Computed values

alpha-cobalt diiodide by r2SCAN+rVV10 → volume 30.6 Å³/atom
dizirconium carbide (Zr$_{2}$C) (Pa$\bar{3}$) by PBE → volume 16.2 Å³/atom
high-pressure clinoenstatite (MgSiO3) (C2/c) by r2SCAN0 → volume 9.9 Å³/atom [observed: MgSiO3 (Pbca): volume = 10.39 Å³/atom (diffraction)]
Ag4 Hg1 O4 Pb1 (C2) by r2SCAN+rVV10 → volume 16.5 Å³/atom
Hf1 Ni1 P1 (Pnma) by PBE → volume 14.0 Å³/atom
hexagonal ε-niobium mononitride by r2SCAN → volume 10.8 Å³/atom [observed: NbN (Fm-3m): volume = 10.47 Å³/atom (diffraction)]
RbFeF3 (P4/mmm) by r2SCAN → volume 14.5 Å³/atom
F1 Na1 Ni4 O4 (P2/m) by r2SCAN → volume 9.6 Å³/atom
hafnium dioxide (HfO$_{2}$) (P4/nbm) by HSE06 → volume 10.9 Å³/atom [observed: HfO2 (P21/c): volume = 11.53 Å³/atom (diffraction)]
Lu2 O5 Re1 (C2/m) by r2SCAN → volume 12.7 Å³/atom
Ga2 Ge2 Mn4 Y1 (I4/mmm) by r2SCAN+rVV10 → volume 16.0 Å³/atom
Rb3LiBe4As4 (Cm) by r2SCAN+rVV10 → volume 24.7 Å³/atom